Compound; Space group; Case; Method; Remark; Result; expt.
LuCo2Ni; P4/mmm; -; r²SCAN; doubtful: it relaxed to a cell whose proportions differ from the given one's by over 8%; "density of states within about 0.2 eV of the Fermi level 0.387 states/eV per atom; mean Fermi velocity 4.032 10⁵ m/s; spin polarisation near the Fermi level -74.72 %; largest spin moment on one atom 1.612 μB"; -
InGaCl6; C2; -; GW (G₀W₀@HSE06); -; "onset of strong absorption (10 per μm) 6.959 eV; reflectance at 589 nm 7.690 %; refractive index at 589 nm 1.767; extinction coefficient at 589 nm 0.000; refractive index at 193 nm 2.103; extinction coefficient at 193 nm 0.000"; -
BaSrZrTiO6; F-43m; -; GLLB-SC; -; electron effective mass 0.80 electron masses; -
CsMg2Ca2As3; Pmmm; -; r²SCAN; -; computed band gap 1.1 eV; -
C10H16N2O2; P-1; at 1 GPa; HISS; -; computed band gap 4.5 eV; -
AgAsF4; P4/mmm; -; r²SCAN; -; "onset of strong absorption (10 per μm) 4.074 eV; reflectance at 589 nm 11.40 %; refractive index at 589 nm 2.020; extinction coefficient at 589 nm 0.003; refractive index at 193 nm 1.568; extinction coefficient at 193 nm 1.149"; -
Ni3AlSn2; P4/mmm; at 2.5 GPa; rSCAN; -; "reflectance at 589 nm 53.52 %; refractive index at 589 nm 2.505; extinction coefficient at 589 nm 3.045; refractive index at 193 nm 1.308; extinction coefficient at 193 nm 2.676"; -
YRu2NiGa4; R-3m; on the lattice of YCo2NiGa4; GGA-PBEsol; -; "elastic constant C33 178.3 GPa; elastic constant C44 87.03 GPa; Poisson's ratio (Hill average) 0.333; longitudinal speed of sound in a polycrystal 5.424 km/s; transverse speed of sound in a polycrystal 2.712 km/s; elastic Debye temperature 370.5 K"; -
La3Ta2N5O2; I4/mmm; -; GGA-PBEsol; -; volume 14 Å³ per atom; -
Lu4InGaN2; P-6m2; on the lattice of Y4InGaN2; LDA; -; density of states within about 0.2 eV of the Fermi level 0.518 states/eV per atom; -
CsAlS2; C2/c; -; AM05; -; electron effective mass 0.33 electron masses; -
CsSmO2; R-3m; -; GGA-PBEsol; -; "density 6.930 g/cm³; mean distance to the nearest neighbour 2.536 Å; lattice constant a 3.594 Å; lattice constant c 20.26 Å; mean distance from the Cs site to its 6 nearest neighbours 3.062 Å"; -
Ta3Nb4; I4/mmm; -; r²SCAN; without LO-TO splitting; highest zone-center phonon 202 cm⁻¹; -
Ti4N3; R-3m; -; GFN1-xTB (tight binding); -; volume 10 Å³ per atom; -
RbMg4P3; R-3m; -; MACE-MPA-0 (machine-learned potential); -; bulk modulus 45 GPa; -
CrRu2Ir6; C2/m; +1.6% biaxial strain in the (001) plane; GGA-PBEsol; -; "density of states within about 0.2 eV of the Fermi level 0.929 states/eV per atom; energy relative to the unstrained cell 15.46 meV/atom; mean in-plane stress, positive in tension 10.78 GPa"; -
PtRu8; I4/mmm; -; r²SCAN; -; volume 14 Å³ per atom; -
C14H12Ag2F6N4S4; P-1; -; LDA; -; computed band gap 1.5 eV; -
chalcopyrite AgAlSe2; I-42d; +0.5% uniaxial strain along [001]; HSE06; -; computed band gap 2.3 eV; unstrained AgAlSe2 (I-42d): band gap 2.7 eV (powder, diffuse reflectance)
ScNi4Co; F-43m; -; r²SCAN; -; volume 12 Å³ per atom; -
SrBi2TiO6; R3; at 3 GPa; TPSS; -; hole mass (harmonic mean over directions) 2.671 m_e; -
Cd7Cu; Fmmm; -; GGA-PBEsol; -; "density 9.022 g/cm³; mean distance to the nearest neighbour 2.901 Å; lattice constant a 5.793 Å; lattice constant b 8.360 Å; lattice constant c 12.93 Å; mean distance from the Cd site to its 12 nearest neighbours 3.042 Å"; -
beta-tungsten oxide (W10O29); -; -; optB88-vdW; -; density of states within about 0.4 eV of the Fermi level 0.110 states/eV per atom; -
strontia; P6_3/mmc; +2% biaxial strain in the (11-20) plane, other dimensions held; PET-OMat-S+D3(BJ) (machine-learned potential); -; "energy relative to the unstrained cell 9.216 meV/atom; mean in-plane stress, positive in tension 4.049 GPa"; -